Simulation summary

We ran rev-vdW-DF2 on a 2D sheet of GeSb2Te4 (GST124) (R3m, no. 160) (2 monolayers) (remark: doubtful) and found that its work function φ is 4.4 eV. We ran MACE-MPA-0 (machine-learned potential) on a neutral vacant N site (site 1 of 8) in Al3Ga4N8Sc (Pm, no. 6) (32-atom supercell, elemental reference states) and found that its defect formation enthalpy ΔH_f is 2.8 eV. When BiSb3Se3Te3 (Cm, no. 8) is calculated with MACE-MPA-0+D3(BJ) (machine-learned potential), the mean atomic volume is 29 Å^3/atom. When Al3AsO12P2 (C2, no. 5) is calculated with MACE-MPA-0 (machine-learned potential), the G_VRH is 29.68 GPa, the VRH Young's modulus is 63.21 GPa, the highest Γ-point phonon frequency of the simulation cell is 1179 cm^-1, the mixing energy relative to AlAsO4 and AlPO4 in the P3121 structure is 0.145 meV/atom, the isotropic Poisson ratio (VRH) is 0.065 and the longitudinal sound speed in the polycrystalline material is 4.904 km s⁻¹. When GeO4Si (C2221, no. 20) is calculated with PBEsol, the highest Γ-point phonon frequency of the simulation cell is 1089 cm^-1 and the mixing energy relative to SiO2 and GeO2 in the P43212 structure is 13.35 meV/atom. When a neutral Re-on-Nb antisite defect in NbReSi4 (C2/m, no. 12) (36-site supercell) is calculated with PBE, the average outward movement of the atoms coordinating the defect site is -0.005 Å and the largest displacement of a host atom is 0.031 Å. When a 2D sheet of Hf2S3Se (Cm, no. 8) (3 monolayers) is calculated with r2SCAN+D3(BJ)+SOC, the cleavage energy is 0.3 J/m2. We ran r2SCAN on a neutral vacant P site in a sheet of AsPTe3 (30-atom supercell, elemental reference states) (remark: doubtful: it includes the strain energy of another functional's geometry) and found that its defect formation enthalpy ΔH_f is 1.3 eV. When the (110) face of Al8TaTi (P2/m, no. 10) (7.6 Å slab) is calculated with PBE, the D(E) averaged from about 0.2 eV below to about 0.2 eV above E_F is 0.564 states/eV per atom. We ran PBE+D3(BJ) on the (100) face of AlGa2N3 (Imm2, no. 44) (6.3 Å slab) and found that its E_vac − E_VBM is 5.7 eV. When NaBiS2 (alloy, Fm-3m) is measured, the band gap is 1.4 eV (nanostructure, optical absorption). When the (11-20) face of NaBiS2 (sodium bismuth sulfide) (R-3m, no. 166) (8.0 Å slab) is calculated with r2SCAN+D3(BJ), the calculated band-gap energy is 2.1 eV. We ran PBEsol on Hf3O8V (C222, no. 21) and found that its mean atomic volume is 13 Å^3/atom. When GeSi3Sn2 (Imm2, no. 44) is calculated with PET-OMat-S (machine-learned potential), the θ_D^el is 292.9 K. We ran PBEsol on the (100) face of HfO4V (Cmmm, no. 65) (9.8 Å slab) and found that its work function φ is 6.3 eV. When the (10-10) surface of Zr3C2N (P6322) (4.9 Å film) is calculated with PET-OMat-S (machine-learned potential), the surface energy per unit area is 2.4 J/m2. When Bi2Fe2O12Pb2TiZr (C2, no. 5) is calculated with BLYP (remark: not the ground state), the electron band mass is 1.80 m_e. When a 2D sheet of TiS2 (titanium disulfide) (P-3m1, no. 164) (2 monolayers) is calculated with LDA, the work function φ is 6.1 eV. When the (11-20) surface of Pb3CdTe4 (R-3m) (11.2 Å film) is calculated with PBEsol, the conduction band minimum below the vacuum level is 4.1 eV. When a substitutional S impurity at the P site in In4P3Sb (P-43m, no. 215) (substitution level 1/12) is calculated with r2SCAN, the unit-cell edge length a is 6.083 Å, the average distance from the impurity site to the 4 nearest atoms is 2.678 Å and the lattice volume change on a per-atom basis is 0.767 %. When CdS (P63mc) is measured, the electron affinity is 4.5 eV (n-type). When the (11-20) face of wurtzite cadmium sulfide (P63mc, no. 186) (6.2 Å slab) is calculated with PBEsol, the conduction band minimum below the vacuum level is 4.0 eV. We ran LDA on a 2D sheet of MoS4W (Cm, no. 8) (1L) (remark: doubtful: it includes the strain energy of another functional's geometry) and found that its ΔE_f is -1.0 eV/atom. We ran PBEsol on a substitutional Ti impurity at the Sc site in CuSScTe (Pmm2, no. 25) (substitution level 1/8) and found that its substitution energy is 1.4 eV. We ran r2SCAN on the (010) face of Ge2SeSnTe2 (P3m1, no. 156) (8.5 Å slab) and found that its calculated band-gap energy is 0.8 eV. When the (111) surface of LuGa3 (Pm-3m) (12.0 Å film) is calculated with LDA, the D(E) averaged from about 0.2 eV below to about 0.2 eV above E_F is 0.378 states/eV per atom. When Al2GaInO6 (R3, no. 146) is calculated with PBEsol, the electron band mass is 0.31 m_e. When Ge4Si2Ta3 (C222, no. 21) is calculated with PBEsol, the B_0 is 177 GPa. We ran SevenNet-0 (machine-learned potential) on the (10-10) face of NiAs-type platinum monobismuthide (P63/mmc, no. 194) (7.6 Å slab) and found that its surface energy per unit area is 0.4 J/m2. When CdHgS5Zn3 (R3m, no. 160) is calculated with SevenNet-0 (machine-learned potential), the mean atomic volume is 23 Å^3/atom. When Ge2N4Sn (Imma, no. 74) is calculated with PET-OMat-S (machine-learned potential), the B_0 is 184 GPa. We ran revPBE on the (010) face of Cd2S2SeZn (Cm, no. 8) (8.0 Å slab) (remark: doubtful: it includes the strain energy of another functional's geometry) and found that its surface energy per unit area is 0.3 J/m2. When the (100) face of AlB2N3 (I-4m2, no. 119) (8.2 Å slab) is calculated with PBE, the average nearest-neighbor distance is 1.594 Å, the distance between the top and bottom atomic planes of the slab is 7.006 Å and the minimum nearest-neighbour distance is 1.495 Å. When the (11-20) face of MgO2Zn (P3m1, no. 156) (6.5 Å slab) is calculated with BLYP (remark: doubtful: it includes the strain energy of another functional's geometry), the surface energy per unit area is 1.0 J/m2.